At the HSE06 level, KBH4 (space group P42/nmc) shows a length of lattice vector a of 4.723 Å and a lattice parameter c of 6.626 Å. Measurements on KBH4 (P42/nmc) find a = 4.684, c = 6.571 Å (low-temperature tetragonal, below 197 K). At the SCAN level, pyrite-type RuSe₂ shows a length of lattice vector a of 5.948 Å. As measured, it has a = 5.933 Å (pyrite). According to LAK, α-V₂C has a length of lattice vector a of 4.548 Å, a unit-cell parameter b of 5.785 Å and a lattice parameter c of 5.034 Å. When it is measured, a = 4.567, b = 5.744, c = 5.026 Å (diffraction, on the paper's own axes). At the r2SCAN+D4 level, orthorhombic Na₃VB₆O₁₃ (space group P2₁2₁2₁) shows a length of lattice vector a of 7.636 Å, a unit-cell parameter b of 10.151 Å and a lattice parameter c of 12.367 Å. In experiments on it, a = 7.736, b = 10.188, c = 12.57 Å (273 K, diffraction, on the paper's own axes). At the revPBE level, cubic UO₂ (space group Fm-3m) shows a length of lattice vector a of 5.450 Å. As measured, UO2 (Fm-3m) has a = 5.48 Å (fluorite, X-ray diffraction). At the HSE06 level, D03 Mn₃Si shows a length of lattice vector a of 6.186 Å. Experiment gives Mn3Si (Fm-3m) a = 5.715 Å (diffraction). At the r2SCAN+rVV10 level, L12-ordered CoPt₃ shows a length of lattice vector a of 3.856 Å. Experiment gives it a = 3.831 Å (ordered Cu3Au type). At the PBE+D3 level, orthorhombic Cs₂ZnGe₃Te₈ (space group P2₁2₁2₁) shows a length of lattice vector a of 8.128 Å, a unit-cell parameter b of 12.923 Å and a lattice parameter c of 18.721 Å. In experiments on it, a = 8.134, b = 13.114, c = 18.826 Å (293 K, diffraction, on the paper's own axes). At the r2SCAN+D3 level, hexagonal W₅B₂₁ (space group P6₃/m) shows a length of lattice vector a of 8.941 Å and a lattice parameter c of 6.323 Å. At the vdW-DF2 level, wolframite-type FeWO₄ shows a length of lattice vector a of 4.771 Å, a unit-cell parameter b of 5.853 Å, a lattice parameter c of 5.082 Å and a beta of 89.24 deg. In the lab, FeWO4 (P2/c) shows a = 4.742, b = 5.722, c = 4.971 Å (synchrotron powder XRD, on the paper's own axes). According to rVV10, huntite-type GdFe₃(BO₃)₄ has a length of lattice vector a of 9.665 Å and a lattice parameter c of 7.670 Å. As measured, GdFe3(BO3)4 (R32) has a = 9.52, c = 7.544 Å (trigonal huntite type, single crystal, 293 K, hexagonal setting, single-crystal X-ray diffraction). According to vdW-DF3-opt2, FeB-type HfSi has a length of lattice vector a of 6.869 Å, a unit-cell parameter b of 3.772 Å and a lattice parameter c of 5.227 Å. Experimentally, HfSi (Pnma) has a = 6.889, b = 3.772, c = 5.223 Å (diffraction, on the paper's own axes). According to revPBE, C15 TaCo₂ (space group Fd-3m) has a length of lattice vector a of 6.758 Å. Measurements on TaCo2 (Fd-3m) find a = 6.71 Å (diffraction). According to r2SCAN+D3, hexagonal BiTeCl (space group P6₃mc) has a length of lattice vector a of 4.262 Å and a lattice parameter c of 12.642 Å. As measured, it has a = 4.245, c = 12.399 Å (hexagonal layered low-pressure phase, single crystal, single-crystal XRD). At the revPBE+D3 level, 8H hexagonal perovskite LiBa₄Ta₃O₁₂ shows a length of lattice vector a of 5.803 Å and a lattice parameter c of 19.150 Å. In the lab, it shows a = 5.802, c = 19.085 Å (8H perovskite). At the SCAN level, trigonal CaI₂ (space group P-3m1) shows a length of lattice vector a of 4.504 Å and a lattice parameter c of 7.168 Å. Experiment gives it a = 4.48, c = 6.96 Å (diffraction). According to r2SCAN+D4, monoclinic SrAl₂O₄ (space group P2₁) has a length of lattice vector a of 5.153 Å, a unit-cell parameter b of 8.782 Å, a lattice parameter c of 8.412 Å and a beta of 93.50 deg. In the lab, it shows a = 8.447, b = 8.816, c = 5.163 Å (diffraction, on the paper's own axes). At the PBEsol level, BaV2O6·H2O (space group P212121) shows a length of lattice vector a of 7.334 Å, a unit-cell parameter b of 8.940 Å and a lattice parameter c of 9.869 Å. According to HSE06, chalcopyrite CuGaS2 (space group I-42d) has a length of lattice vector a of 5.362 Å and a lattice parameter c of 10.540 Å. Experimentally, it has a = 5.34 Å (chalcopyrite, X-ray diffraction). At the r2SCAN+D3 level, tetragonal Rh₂TiSn (space group I4/mmm) shows a length of lattice vector a of 4.098 Å and a lattice parameter c of 7.281 Å. According to vdW-DF3-opt2, trigonal Pt₂Al₃ (space group P-3m1) has a length of lattice vector a of 4.213 Å and a lattice parameter c of 5.226 Å. Experimentally, it has a = 4.207, c = 5.173 Å (Ni2Al3 type, powder XRD with LaB6 standard). At the PBE+D3 level, YNiAl (space group P-62m) shows a length of lattice vector a of 6.944 Å and a lattice parameter c of 3.801 Å. In the lab, it shows a = 7.036, c = 3.839 Å (polycrystal, powder X-ray diffraction). At the HSEsol level, orthorhombic K₃SbS₄ shows a length of lattice vector a of 10.621 Å, a unit-cell parameter b of 11.283 Å and a lattice parameter c of 7.650 Å. In experiments on it, a = 10.712, b = 11.289, c = 7.705 Å (diffraction, on the paper's own axes). According to r2SCAN+rVV10, tetragonal Cu₂Sb (space group P4/nmm) has a length of lattice vector a of 3.975 Å and a lattice parameter c of 6.038 Å. As measured, Cu2Sb (P4/nmm) has a = 3.99, c = 6.09 Å (Cu2Sb type). At the rVV10 level, EuCdGeS4 (space group Ama2) shows a length of lattice vector a of 10.192 Å, a unit-cell parameter b of 10.137 Å and a lattice parameter c of 6.540 Å. According to r2SCAN-L, L12 NbRh₃ has a length of lattice vector a of 3.889 Å. Experiment gives it a = 3.857 Å (diffraction). At the HSE06 level, orthorhombic Tb₄GaSbS₉ (space group Aea2) shows a length of lattice vector a of 13.510 Å, a unit-cell parameter b of 13.866 Å and a lattice parameter c of 14.164 Å. As measured, it has a = 13.53, b = 13.85, c = 14.05 Å (293 K, diffraction, on the paper's own axes). At the r2SCANh level, monoclinic ZnB₁₂O₁₄(OH)₁₀ (space group P2₁/c) shows a length of lattice vector a of 11.507 Å, a unit-cell parameter b of 8.561 Å, a lattice parameter c of 8.648 Å and a beta of 102.42 deg. At the SCAN level, orthorhombic SrIn₂O₄ (space group Pnma) shows a length of lattice vector a of 9.825 Å, a unit-cell parameter b of 3.271 Å and a lattice parameter c of 11.504 Å. In experiments on it, a = 9.809, b = 3.265, c = 11.449 Å (diffraction, on the paper's own axes). At the r2SCAN0 level, antifluorite Na₂S (space group Fm-3m) shows a length of lattice vector a of 6.493 Å. Experimentally, Na2S (Fm-3m) has a = 6.539 Å (antifluorite). According to BEEF-vdW, CuAl2O4 (space group Fd-3m) has a length of lattice vector a of 8.187 Å. Experimentally, it has a = 8.086 Å (cubic spinel, 298 K). At the revTPSS level, B1 YbTe shows a length of lattice vector a of 6.187 Å. Measurements on it find a = 6.357 Å.